## Y4Sb3Se [Cmmm]
GGA-PBEsol results
magnetic moment: 0.0 μ_B/atom

## Tl2Ni3S4 [Fmmm]
r²SCAN results
bulk modulus B0: 33 GPa

## Pd5Cd2Tl [I4/mmm]
r²SCAN, harmonic results
frequency of the lowest-lying optic mode at the Brillouin-zone centre (r²SCAN, imaginary taken as negative): 79 cm^-1
max. phonon frequency at q = 0 (r2SCAN, without NAC): 181 cm^-1
lowest r2SCAN vibrational frequency among modes that double the unit cell (negative for an imaginary mode): 50 cm^-1
frequency of the most unstable phonon mode from r2SCAN (negative, or 0 if all modes are stable): 0 cm^-1
r²SCAN maximum phonon frequency ω_max: 190 cm^-1
centre of gravity of the r²SCAN vibrational density of states: 117 cm^-1

## Pd2CdAl [P4/mmm]
r²SCAN results
magnetic moment: 0.0 μ_B/atom

## Ba3Pd2Cu [Pnma]
r²SCAN+rVV10 results
density: 6.26 g cm⁻³
energy relative to competing phases: 27 meV atom⁻¹
cohesive energy per atom: 3.66 eV per atom
D(EF): 0.66 per eV per atom

## olivine-type lithium tetrachlorozincate
r²SCAN+rVV10 results
formation energy per atom: -1.8 eV per atom

## wurtzite zinc telluride [P6_3mc]
HSE06 results
theoretical energy band gap: 2.3 eV
lab value: ZnTe (P63mc): band gap = 2.3 eV (nanostructure, micro-photoluminescence of single nanowires at room temperature)

## FeVSbO6 [P4_2nm]
r²SCAN+U results
shear modulus: 114 GPa
Young's modulus E: 293 GPa

## Sc5Cu4Ag [P4/mmm], (1 1 0) facet
r²SCAN+rVV10 results
γ_surf: 1.6 J/m2

## U3Sb4 [I-43d]
GGA-PBEsol results
Hubbard-I promotion energy of an f electron into empty conduction states: 3.8 eV

## HgIn4As4Se [R3m]
HSE06+D3 results
formation energy per atom: -0.3 eV per atom

## trirutile Cr2WO6
r²SCAN+U results
formation energy per atom: -2.3 eV per atom

## sillenite Bi12GaO20, (3 0 1) facet
r²SCAN results
γ_surf: 0.5 J/m2

## Ti7SnV16O32 [I-42m]
r²SCAN+U results
highest magnetic moment on any atom: 2.13 Bohr magnetons
μ0M: 0.00 T
energy change from FM to the most stable non-FM ordering: -186 meV per magnetic atom

## HfNbSn [Cmce]
r²SCAN results
bulk modulus B0: 135 GPa

## Zr3CdO [Cmcm]
r²SCAN results
magnetic moment: 0.0 μ_B/atom

## Pd5SnSi [P4/mmm], (0 0 1) facet
RPBE results
DFT-RPBE adsorption energy E_ads of H: -0.26 eV

## Sr4CaO5 [R-3m], neutral oxygen vacancy (VO)
r²SCAN results
change in net spin moment caused by a single vacancy: 0.00 Bohr magnetons

## Mg2SnN [P6_3/mmc]
r²SCAN results
magnetic moment: 0.0 μ_B/atom

## La3RuTl [Pnma]
r²SCAN results
magnetic moment: 0.0 μ_B/atom

## Ti2IrGa3 [P6_3/mmc], (10-10) facet, slab: large
r²SCAN results
r2SCAN-calculated hydrogen adsorption energy ΔE_H: -0.84 eV
r2SCAN-calculated adsorption energy E_ads for OH: -2.15 eV
ΔE(H*) − ΔE(OH*) computed with r2SCAN: 1.31 eV

## Ca3Sn2O7 [Cmc2_1]
HSE06 results
theoretical lowest direct bandgap: 4.56 eV

## TaPd12In3 [P4/mmm], (001) surface
BEEF-vdW, on RPBE's structures results
ΔE_ads of H* (DFT, BEEF-vdW): -0.08 eV
ΔE_ads of S* (DFT, BEEF-vdW): -1.78 eV
difference in adsorption energies ΔE_ads(H) − ΔE_ads(S) at the BEEF-vdW level: 1.70 eV

## Sm5Ir3 [P4/ncc], (1 1 1) facet
r²SCAN results
E_vac − EF: 2.8 eV